Simulation summary

- cubic Cs3As (Fm-3m), at 2 GPa: PBE+D3(BJ) Poisson's ratio (Hill average) 0.348
- tetragonal Ag (I4/mmm): DFT (PBEsol) volume 16.8 Å³ per atom [experiment: Ag (Fm-3m): volume 16.87 Å³/atom (diffraction)]